First-principles data

crystal, symmetry, case, theory, remark, result, observed
orthorhombic ordered W₀.₇₅Mo₀.₂₅S₂, Imm2, pressurized to 2 GPa, DFT-HSE06, -, computed smallest direct gap 2.088 eV, "W0.75Mo0.25S2 (alloy, P63/mmc): optical gap 1.9 eV (1 layer, reflectance contrast at room temperature)"
rhombohedral RbPrS₂, R3̄m, -, DFT-r2SCAN, -, net moment 0.50 μB per atom, -
Ga4Al2As3Bi3, P3m1, on the lattice of Ga4Al2As3Sb3, DFT-HSE06, -, computed band gap 0.00 eV, -
tetragonal PtPd₂Cu₉, P4/mmm, "uniaxial strain ∥ [100]: -3%, transverse dimensions constant", PET-OMat-S (machine-learned potential), -, "energy relative to the unstrained cell 7.599 meV/atom; uniaxial stress, positive in tension -6.370 GPa", -
orthorhombic Hf₃PO, Cmcm, -, HISS, -, volume 15.3 Å³ per atom, -
tetragonal PdZnIn₄, P4/mmm, -, vdW-DF3-opt2, -, density of states within about 0.2 eV of the Fermi level 0.373 states/eV per atom, -
SnGeSi6, I-4, -1.2% biaxial strain in the (100) plane, CAM-B3LYP, -, computed smallest direct gap 3.557 eV, -
Nb6AlGa, P-4m2, -, DFT-PBEsol, -, energy of formation -0.20 eV per atom, -
triclinic ZnIn₃AsSe₄, P1, -, PET-MAD-S 1.6+D3(BJ) (machine-learned potential), -, energy of formation -0.66 eV per atom, -
monoclinic MgZnHfO₄, Cm, -, DFT-r2SCAN, -, onset of strong absorption (10 per μm) 5.307 eV; reflectance at 589 nm 9.691 %; refractive index at 589 nm 1.904; extinction coefficient at 589 nm 0.000; extinction coefficient at 193 nm 0.696, -
MgMoF6, P-31c, -, DFT-HSE06, -, volume 13.2 Å³ per atom, -
orthorhombic Ag₂SiSSe₂, Cmc2₁, -, DFT-r2SCAN, -, hole mass (harmonic mean over directions) 0.915 m_e, -
NiAs-type magnesium sulfide, -, -, DFT-PBEsol, -, shear modulus (Hill average) 46.38 GPa; Young's modulus (Hill average) 116.2 GPa; energy relative to the P63mc structure -49.88 meV/atom; Poisson's ratio (Hill average) 0.253; longitudinal speed of sound in a polycrystal 7.227 km/s, -
KCN, R3m, at 5 GPa, DFT (LDA), -, volume 14.9 Å³ per atom, -
tetragonal CsK₂AsO₄, I4̄2m, "ε_[110] = +1%, uniaxial", DFT-PBEsol, -, "energy relative to the unstrained cell 0.075 meV/atom; uniaxial stress, positive in tension 0.135 GPa", -
monoclinic Mg₂AgAu₃Zn₁₀, Cm, -, DFT-PBEsol, -, energy of formation -0.16 eV per atom, -
trigonal Cu₂C₂N₂TeSe, P3m1, -, DFT-HSE06, -, onset of strong absorption (10 per μm) 3.793 eV; reflectance at 589 nm 15.11 %; refractive index at 589 nm 2.272; extinction coefficient at 589 nm 0.000; refractive index at 193 nm 1.536; extinction coefficient at 193 nm 1.012, -
tetragonal PdNiSi, P4/nmm, -, DFT-r2SCAN, -, density 8.510 g/cm³; mean distance to the nearest neighbour 2.319 Å; lattice constant a 3.533 Å; lattice constant c 6.042 Å; mean distance from the Si site to its 9 nearest neighbours 2.441 Å, -
CdBe2HgS4, I-42m, -, DFT-r2SCAN, -, energy of formation -0.77 eV per atom, -
monoclinic BaCa₃Sn₂Sb₄, C2, -, DFT-r2SCAN, -, lattice constant a 8.689 Å; lattice constant b 9.402 Å; lattice constant c 8.669 Å; density 5.198 g/cm³; mean distance to the nearest neighbour 3.179 Å; β of the conventional cell 117.6 °, -
triclinic C₁₂H₁₂Br₂Cl₂AgN₂, P1̄, -, rVV10, -, volume 12.3 Å³ per atom, -
PbAuF5, P-1, -, DFT-PBEsol, -, elastic Debye temperature 138.9 K, -
cubic BaAlBr₆, Fm3̄m, pressurized to 3 GPa, MS-B86bl, -, density of states within about 0.2 eV of the Fermi level 1.201 states/eV per atom, -
Ti2RuNiAs2, I-42d, -, vdW-DF3-opt1, -, mean electron mass 1.07 electron masses, -
Hf4ZrSe10, -, "sheet, +0.75% biaxial strain in its plane", optPBE-vdW, -, ionization potential 5.88 eV, -
orthorhombic Hf₂Ti₂PdCu, Cmmm, "biaxial ε∥ = -3.6%, (001) plane", DFT-PBEsol, -, computed band gap 0.00 eV, -
triclinic SeS (selenium monosulfide), P1, -, rMGGAC, doubtful, hole mass (harmonic mean over directions) 0.843 m_e, -
tetragonal Nb₅WCo₄, P4/mmm, "ε_[001] = -0.75%, uniaxial", optB86b-vdW, -, density of states within about 0.2 eV of the Fermi level 1.103 states/eV per atom, -
monoclinic Li₂MnBr₅, Cm, -, DFT-PBEsol, -, energy of formation -1.21 eV per atom, -
tetragonal Mn₄Fe₂GeSi, P4̄m2, "biaxial ε∥ = -3.6%, (001) plane", DFT-PBEsol, doubtful, lattice constant a 3.804 Å; lattice constant c 5.848 Å; density 8.482 g/cm³; mean distance to the nearest neighbour 2.388 Å; shortest distance from Mn to its first shell of neighbours 2.377 Å; longest distance from Mn to its first shell of neighbours 2.993 Å, -
tetragonal Mg₂CdZn₂Se₅, I4̄m2, "ε_[100] = +2.4%, uniaxial", r2SCANh, -, computed smallest direct gap 2.587 eV, -
Ga5N3As2, R3m, -, PET-OMat-S (machine-learned potential), -, volume 16.0 Å³ per atom, -